Calculated properties

Crystal, Space group, System, experiment, Method, Remark, Result
TaNbMoMn(110) slab, F-43m, 8.8 Å film, -, HSE, -, E_vac − EF 4.6 eV
BaSr2Mg2In2(11-20) slab, R-3m, 5.2 Å film, -, r2SCAN+SOC, -, ionization energy 2.7 eV
Li4OBr2, Fmmm, -, -, HSE, -, computed electronic band gap 6.1 eV
Ta2TiC3, P-3m1, "Ta_Ti^{0} defect, 48-atom cell", -, r²SCAN, -, D(E) averaged from about 0.4 eV below to about 0.4 eV above EF 0.302 states/eV per atom
rock-salt hafnium monocarbide, Fm-3m, -, -, MS-PBEl, -, D(E) averaged from about 0.4 eV below to about 0.4 eV above EF 0.132 states/eV per atom
MoMn2B4(100) slab, Immm, 6.0 Å film, -, r²SCAN, -, D(E) averaged from about 0.2 eV below to about 0.2 eV above EF 0.322 states/eV per atom; spin polarization near the Fermi level 6.49 %; highest spin moment of any atom 3.039 μB
strontium orthostannate (Sr2SnO4), Cmce, "Rb_Sr defect, 1 in 8", "undoped Sr2SnO4 (Cmce): optical gap 4.6 eV (roughly, at an unstated temperature, by optical absorption)", HSE, -, computed largest gap near EF 2.203 eV; computed energy of the lowest unoccupied state relative to the highest occupied state 2.203 eV; net magnetic moment of the simulation cell (spin only) 1 μB; highest spin moment of any atom 0.633 μB
BaCuPS4, I-4, "V_Cu^{0} defect, 28-atom cell", -, vdW-DF-cx, -, computed largest gap near EF 2.165 eV; computed energy of the lowest unoccupied state relative to the highest occupied state 0.000 eV
VMoF6, R-3, "Mo_V^{0} defect, 32-atom cell", -, GGA-PBEsol, doubtful: two programs disagree under PBEsol, net magnetic moment of the simulation cell (spin only) 21 μB
SrPtGa(11-20) slab, P-6m2, 4.3 Å film, -, MGGAC, doubtful, D(E) averaged from about 0.2 eV below to about 0.2 eV above EF 0.470 states/eV per atom
Hf2TiRh3, P4/mmm, -, -, GGA-PBEsol, -, elastic tensor component C33 267.0 GPa; elastic tensor component C44 53.19 GPa; isotropic Poisson ratio (VRH) 0.402; vL (polycrystal) 4.523 km/s; polycrystalline transverse sound velocity 1.833 km/s; Debye temperature from elastic constants 245.1 K
In7Al28As12S2Sb21, P1, far pair, -, HSE, doubtful: it includes the strain energy of another functional's geometry, E(pair) − E(isolated defects) 0.018 eV
PdAu2Cu2Zn2(001) slab, C2/m, 12.5 Å film, -, PET-OMAD-S (machine-learned potential), -, surface energy γ 1.5 J m⁻²
PdCu3, P63/mmc, "V_Cu^{0} defect, 24-atom cell, Pd-rich", -, rev-vdW-DF2, doubtful: it includes the strain energy of another functional's geometry, formation enthalpy 1.0 eV
Zr2N2S, P-3m1, "(11-20) surface, 7.2 Å film", -, GGA-PBEsol, -, electron affinity (EA) 3.4 eV
ordered Sn0.5Ge0.5S0.75Se1.25, -, "In_Ge defect (next to 2 S and 4 Se) in a sheet, 1 in 4", -, PBEsol+D3(BJ), doubtful, E_vac − EF 6.2 eV
HfSn2S2Te3Se, Cm, -, -, r2SCAN+D3(BJ), doubtful: it includes the strain energy of another functional's geometry, mixing energy relative to HfSn2S2Se4 and HfSn2S2Te4 in the Cm structure -12.56 meV/atom
KGaSb4, Pnma, "Al_Ga defect, 1 in 8", -, SOGGA, doubtful: it includes the strain energy of another functional's geometry, ΔE_sub 0.2 eV
Y8Cu5AuZn2, I4/mmm, -, -, GGA-PBEsol, -, ΔHf -0.3 eV per atom
NbRh8(001) slab, I4/mmm, 5.7 Å film, -, MACE-MPA-0 (machine-learned potential), -, surface energy γ 2.4 J m⁻²
Ba2UCoO6, Fm-3m, "W_U defect, 1 in 4", -, GGA-PBEsol, -, a-axis length 8.213 Å; mean dopant-site bond length (CN = 6) 1.937 Å; change in cell volume per atom -1.996 %
LaIrRhSnP(100) slab, P4/nmm, 8.2 Å film, -, r2SCAN+SOC, -, E_vac − EF 3.9 eV
ScZrRu2, Fm-3m, "Ru_Zr^{0} defect, 32-atom cell, from the pure elements", -, PET-MAD-S 1.6 (machine-learned potential), -, formation enthalpy 2.6 eV
MgRu2Sn2(100) slab, P4/mbm, 7.4 Å film, -, r²SCAN, -, E_vac − EF 4.5 eV
Ti2Ni3Cu(11-20) slab, P-3m1, 8.3 Å film, -, r2SCAN+rVV10, -, D(E) averaged from about 0.2 eV below to about 0.2 eV above EF 0.844 states/eV per atom
ordered NbW0.5Mo0.5, P4/mmm, -, -, PET-OMat-S (machine-learned potential), without LO-TO splitting, highest-frequency Γ mode without LO–TO splitting 253 cm-1
ordered AlTa0.5Nb0.5O4, Cm, -, -, GGA-PBEsol, -, incompressibility 190 GPa
Ga3Al3N5P, Pm, "V_N^{0} defect (site 4 of 5), 24-atom cell", -, optB86b-vdW, -, computed energy of the lowest unoccupied state relative to the highest occupied state 0.000 eV
La8Al2Ge, C2/m, "(010) surface, 7.8 Å film", -, r2SCAN+SOC, -, computed electronic band gap 0.0 eV
CsYbCl3, R-3m, "Ba substituting for Cs, 1 in 7", -, HSE, doubtful: it includes the strain energy of another functional's geometry, ΔE_sub 2.2 eV
LaFeIn5, P4/mmm, "Hg_In defect (12-fold site), 1 in 20", -, r²SCAN, not the ground state, ΔE_sub 0.1 eV
VCo3Si5, I-4m2, -, -, r2SCAN+rVV10, -, D(E) averaged from about 0.4 eV below to about 0.4 eV above EF 0.341 states/eV per atom